Simulation summary

formula & symmetry & case & theory & remark & result & experimental value \\
\hline
inverse spinel magnesium orthostannate & Imma & - & PBE & - & ρ$_{calc}$ 4.598 g/cm3; mean NN distance 2.039 Å; lattice parameter along the a axis 6.115 Å; lattice parameter b 6.290 Å; unit-cell edge length c 8.689 Å; average nearest-neighbor distance at the 6-coordinate Sn site 2.105 Å & Mg2SnO4 (Fd-3m): density 4.74 g/cm³ \\
berlinite aluminium orthophosphate & - & - & PBE & doubtful & hole eff. mass (directional harmonic avg.) 3.972 m_0 & - \\
GeF2 & P212121 & +1% biaxial strain in the (100) plane & rev-vdW-DF2 & - & distance from fluorine to the furthest atom in its first coordination sphere 1.921 Å; ε$_{zz}$ (z normal to the (100) plane) -1.118 % & - \\
NiCo$_{3}$Si$_{8}$ & Cmmm & +0.8% biaxial strain parallel to (010) & CHGNet 0.3.0 (machine-learned potential) & - & average volume per atom 13.0 Å^3/atom & - \\
Sn$_{3}$Ge$_{2}$C & P3m1 & - & optB88-vdW & - & density of states within about 0.2 eV of the Fermi energy 0.299 states/eV per atom & - \\
Al5B2P7 & Imm2 & +1.5% biaxial strain in the (001) plane & mBJ & - & CBM effective mass 0.41 m_0 & - \\
CoPtCu$_{2}$ & Pmmm & - & SevenNet-0 (machine-learned potential) & doubtful: it relaxed to a cell whose proportions differ from the given one's by over 8% & average volume per atom 13.0 Å^3/atom & - \\
InPS$_{4}$ & I$\bar{4}$ & uniaxially strained by +3% along [001] & PBE0@PBE & - & calculated band gap E$_{g}$ 4.10 eV & unstrained InPS4 (I-4): band gap 3.44 eV \\
TiAl$_{3}$ (titanium trialuminide) & C2/m & - & LAK & - & density of states within about 0.2 eV of the Fermi energy 0.475 states/eV per atom & - \\
PtHgIn & P3m1 & P3m1-ordered, unlike-pair fraction 67% & PBEsol & - & formation enthalpy -0.23 eV/atom & - \\
α-quartz SiO2 & P3221 & +3% uniaxial strain along [0001] & PBE & - & lattice parameter along the a axis 5.017 Å; unit-cell edge length c 5.683 Å; ρ$_{calc}$ 2.416 g/cm3; mean NN distance 1.626 Å; shortest O–neighbor distance in the first coordination shell 1.626 Å; distance from oxygen to the furthest atom in its first coordination sphere 1.629 Å & unstrained SiO2 (low quartz (α quartz), P3121): a = 4.913, c = 5.405 Å; unstrained SiO2 (α-quartz, P3121): density 2.6 g/cm³ (single crystal) \\
Ca$_{2}$NBr (calcium nitride bromide) & R$\bar{3}$m & +0.75% biaxial strain parallel to (0001) & SevenNet-0 (machine-learned potential) & - & strain energy 0.959 meV/atom; direction-averaged in-plane stress σ$_{ip}$ (positive for tension) 0.962 GPa & - \\
TaWNi$_{3}$Cu & R3m & - & MACE-MPA-0 (machine-learned potential) & - & second-order elastic constant C$_{44}$ 90.63 GPa & - \\
NbZr2O6 & P-3m1 & +3.6% biaxial strain in the (0001) plane, other dimensions held & PET-OMat-S (machine-learned potential) & - & strain energy 41.56 meV/atom; direction-averaged in-plane stress σ$_{ip}$ (positive for tension) 15.75 GPa & - \\
VWN2Se2 & P4/mmm & +3% biaxial strain in the (001) plane & LDA & - & magnetic moment per atom 0.12 μ_B/atom & - \\
BaCd$_{2}$Sb$_{2}$ & Cmc2$_{1}$ & - & PBE+D3 & doubtful & density of states within about 0.2 eV of the Fermi energy 0.088 states/eV per atom & - \\
Rb$_{2}$PdAgF$_{6}$ & I4/mmm & - & PBE & - & density of states within about 0.2 eV of the Fermi energy 0.354 states/eV per atom & - \\
ε-InSe & P-6m2 & +1.5% biaxial strain in the (0001) plane & HSE03 & - & calculated band gap E$_{g}$ 0.60 eV & unstrained InSe (P-6m2): band gap 1.31 eV (4 K, near-band-edge photoluminescence peak) \\
Sc$_{2}$TaNbO$_{8}$ & P2 & - & PBE & - & CBM effective mass 2.00 m_0 & - \\
TaNbSb$_{2}$O$_{10}$ & Pm & -2.4% biaxial strain parallel to (001) & vdW-DF-C09 & doubtful & hole eff. mass (directional harmonic avg.) 2.268 m_0 & - \\
rhombohedral elemental antimony & R$\bar{3}$m & +2.4% biaxial strain parallel to (0001) & r²SCAN & doubtful: the k-mesh, or the interpolation on it, may be too coarse & density of states within about 0.2 eV of the Fermi energy 0.054 states/eV per atom & - \\
FeCoB$_{2}$ & P2$_{1}$/m & - & PBEsol & - & formation enthalpy -0.43 eV/atom & - \\
YLaO3 & P3m1 & - & SevenNet-l3i5 (machine-learned potential) & - & formation enthalpy -3.44 eV/atom & - \\
Ti$_{2}$SiN & R$\bar{3}$m & +0.75% biaxial strain parallel to (11$\bar{2}$0) & TPSS & - & density of states within about 0.2 eV of the Fermi energy 0.655 states/eV per atom; average v$_{F}$ 4.041 10⁵ m/s & - \\